First-principles data

tin silicide (SnSi₇) in P4̄m2, on the lattice of GeSi7
functional: GFN1-xTB (tight binding)
remark: doubtful: the gap is so narrow that the bands may be crossed or inverted
theoretical direct gap E_g,dir: 0.352 eV

Mg₈S₄Se₃Te in P3m1
functional: B3LYP
theoretical direct gap E_g,dir: 2.667 eV

Ca2TiSiO6 in P4/mmm, +1% uniaxial strain along [110]
functional: HSE06 hybrid DFT
theoretical direct gap E_g,dir: 3.979 eV

gallium aluminum arsenide (GaAlAs₂) in Cm, +0.8% biaxial strain in the (100) plane
functional: HSE06@PBE
theoretical direct gap E_g,dir: 1.566 eV

NaNbO₃ (sodium niobate) in R3c
functional: HSE06@PBE
theoretical direct gap E_g,dir: 4.708 eV
observed: NaNbO3 (Pbcm): smallest direct gap = 4.45 eV (295 K, spectroscopic ellipsometry)

Ga3AlN4 in P-43m, +3% biaxial strain in the (110) plane
functional: GW (G0W0@PBE)
theoretical direct gap E_g,dir: 3.170 eV
observed: Ga3AlN4 (alloy, P63mc): band gap = 3.95 eV (film, 106 nm, 300 K, spectroscopic ellipsometry)

Cd5ZnS5Se in P2
functional: HSE06@PBE
theoretical direct gap E_g,dir: 1.952 eV

In₂SbCl in Pmn2₁, +2% uniaxial strain along [010], other dimensions held
functional: HSE06@PBE
theoretical direct gap E_g,dir: 0.826 eV

scandium bismuth aluminum oxide (ScBi₂AlO₆) in R3
functional: BLYP
theoretical direct gap E_g,dir: 3.093 eV

Li₈PbO₆ (octalithium plumbate) in R3̄, at 2.5 GPa
functional: HSE06@PBE
theoretical direct gap E_g,dir: 4.384 eV

hafnium titanium oxide (Hf₃TiO₈) in I4̄2m
functional: rVV10+U
theoretical direct gap E_g,dir: 3.684 eV

GeSi₃ in P2/m
functional: r2SCAN meta-GGA
theoretical direct gap E_g,dir: 0.820 eV